First-principles data

Calculations on Ir₂Mg₃Sr₂ in C2/m, no. 12 with r2SCAN yield an atomic volume of 23.7 Å³/atom.

With r2SCAN, we obtain for Ga₃Zn₄AuSr₂ in P-4m2, no. 115 an atomic volume of 20.4 Å³/atom.

With r2SCAN+U, we obtain for MnZnAs₂O₇ in P2₁/c, no. 14 an atomic volume of 12.2 Å³/atom.

With r2SCAN, we obtain for PdRa₂O₄ in I4/mmm, no. 139 an atomic volume of 16.6 Å³/atom.

Calculations on ψ-In₂Au₃ with r2SCAN yield an atomic volume of 21.2 Å³/atom.

Calculations on LaTlK₂Br₆ in R3, no. 146 with r2SCAN+rVV10 yield an atomic volume of 39.1 Å³/atom.

Calculations on Mo₂ZnMgN₄ in P-3m1, no. 164 with r2SCAN yield an atomic volume of 9.8 Å³/atom.

With r2SCAN, we obtain for Ir₄RhCo₃ in Pmma, no. 51 an atomic volume of 13.1 Å³/atom.

Calculations on Zn₃Ag₂Sr in P6/mmm, no. 191 with r2SCAN yield an atomic volume of 19.6 Å³/atom.

Calculations on NiMg₅La in Cmcm, no. 63 with r2SCAN yield an atomic volume of 22.3 Å³/atom.

Calculations on Sc3Pd2Ga in P4/mmm with r2SCAN yield an atomic volume of 18.2 Å³/atom.

Calculations on Pt2GaBi in P21/m with r2SCAN yield an atomic volume of 19.5 Å³/atom.

Calculations on TlCdVCl6 in C2/c with r2SCAN+U+rVV10 yield an atomic volume of 27.8 Å³/atom.

Calculations on Sr2Ca3Au2 in C2/m with r2SCAN yield an atomic volume of 34.7 Å³/atom.

With r2SCAN, we obtain for SrMgCu in C2/m an atomic volume of 27.1 Å³/atom.

With r2SCAN, we obtain for Ra₂TlSbO₆ in Fm-3m, no. 225 an atomic volume of 15.4 Å³/atom.

With r2SCAN, we obtain for Pd7Ga3 in C2/m an atomic volume of 14.7 Å³/atom.

With r2SCAN, we obtain for Ag4Al7 in C2/m an atomic volume of 16.3 Å³/atom.

Calculations on IrBa₆O in P-31m, no. 162 with r2SCAN+rVV10 yield an atomic volume of 47.1 Å³/atom.

Calculations on Ag₂EuTe₂ in P-3m1, no. 164 with r2SCAN+rVV10 yield an atomic volume of 28.0 Å³/atom.

Measurements on C13H6O4S5 (Cm) find a volume of 13.71 Å³/atom (293 K, diffraction). Calculations on C₁₃H₆O₄S₅ in Cm, no. 8 with r2SCAN+rVV10 yield an atomic volume of 12.9 Å³/atom.

Calculations on Ir₆TaZr in P4/mmm, no. 123 with r2SCAN yield an atomic volume of 15.1 Å³/atom.

Calculations on Y₂GeTe in R3m, no. 160 with r2SCAN+rVV10 yield an atomic volume of 27.7 Å³/atom.

Calculations on Ag₂MgC₂O₆ in C2/m, no. 12 with r2SCAN yield an atomic volume of 11.1 Å³/atom.